Simulation summary

compound  symmetry  case  method  remark  result  experiment
ClCuIO₂Sr₂  I4mm  (100) surface, 4.0 Å film  HSE06  -  calculated band gap 0.00 eV  -
CMgN₂  R3̄m  Zr_Mg center, 1 in 16  SCAN  -  net spin moment of the cell 2 μB; largest spin moment on one atom 1.058 μB  -
O₅SnTe  C2/c  -  GGA-PBEsol  -  mean electron mass 0.42 m_e  -
Nb5AlSn2  I4/mcm  (101) surface, 11.6 Å film  PET-OMat-S (machine-learned potential)  -  surface energy 1.70 J/m2  -
Ag₃Sr₂Zn  Fmmm  Mg_Zn center, 1 in 6  SOGGA  doubtful: it includes the strain energy of another functional's geometry  substitution energy 0.23 eV  -
As₆Bi₂Sn₃  Cm  Al_Sn center (site 3 of 3), 1 in 9  r²SCAN  doubtful: this method may have relaxed the cell to another structure than the given one  density of states within about 0.4 eV of the Fermi level 0.255 states/eV per atom  -
Ag₂As₂Si  I4̄2d  (110) surface, 14.4 Å film  vdW-DF3-opt2  doubtful: it includes the strain energy of another functional's geometry  surface energy 0.57 J/m2  -
AlO₃Pr  R3̄c  (112̄0) surface, 5.3 Å film  TASK  -  largest spin moment on one atom 1.848 μB  -
CNb₂Se₂  P3̄m1  -  r²SCAN+rVV10  -  lattice constant a 3.323 Å; lattice constant c 9.087 Å  -
Hf₂IrO₈Ti  Cmm2  -  HSE06  -  largest spin moment on one atom 0.583 μB  -
Bi₂Mg₆N  Fm3̄m  Mg_Bi× center, 36-atom cell, from the pure elements  r²SCAN  -  defect formation energy 0.62 eV  -
chalcopyrite CuS₂Tl  -  V_S× center, 32-atom cell  HSE06  -  calculated gap between filled and empty levels 0.000 eV  -
IrPtGe4  -  (110) film, about 8 Å thick, with Ru for the outermost Ir  r²SCAN  -  density of states within about 0.2 eV of the Fermi level 0.494 states/eV per atom  -
TiNbWAl9  Cm  Ta substituting for Nb, 1 in 5  HSE06  -  substitution energy 0.47 eV  -
Ge₂Sc₅Te₂  Cmce  -  HSE06  -  density of states within about 0.4 eV of the Fermi level 0.641 states/eV per atom  -
Ba2PdPH  P21/m  (010) surface, 8.8 Å film  GGA-PBEsol  -  ionization energy 2.70 eV  -
CsPbI3  Cmcm  -  PET-OMAD-S (machine-learned potential)  -  bulk modulus 13 GPa  CsPbI3 (Pnma): bulk modulus = 14 GPa (powder, synchrotron XRD in a diamond anvil cell)
CoRh₂Se₆  -  thin film exposing the (100) face, about 9 Å thick (on the ordered crystal's own axes)  GGA-PBEsol  doubtful: the average over energy may be far from the value at the Fermi level itself, and can even change the other way  density of states within about 0.2 eV of the Fermi level 0.655 states/eV per atom  -
NSnTi₂  P6₃/mmc  Pb_Sn center, 1 in 8  PET-OMAD-S (machine-learned potential)  -  substitution energy 0.72 eV  -
chalcopyrite CuBSe2  I-42d  Ag substituting for Cu, 1 in 10  DD-r²SCANH  -  calculated widest gap near the Fermi level 2.444 eV; calculated gap between filled and empty levels 2.444 eV  -
B₂Mn₂Y  I4/mmm  V_Mn× center, 25-atom cell  r²SCAN+rVV10  -  density of states within about 0.4 eV of the Fermi level 0.458 states/eV per atom; spin polarisation near the Fermi level -10.93 %; net spin moment of the cell 16.89 μB; largest spin moment on one atom 2.429 μB  -
ScPtAg  P4/nmm  neutral Sc vacancy, 24-atom cell  HSE06  -  density of states within about 0.4 eV of the Fermi level 0.391 states/eV per atom  -
As₂K₂Si  Ibam  Neᵢ× center, 30-atom cell  GGA-PBEsol  -  calculated widest gap near the Fermi level 1.012 eV; calculated gap between filled and empty levels 1.012 eV  -
Fe2Ru4InGa  P4/mmm  -  GGA-PBEsol  -  net moment 0.79 μB/atom  -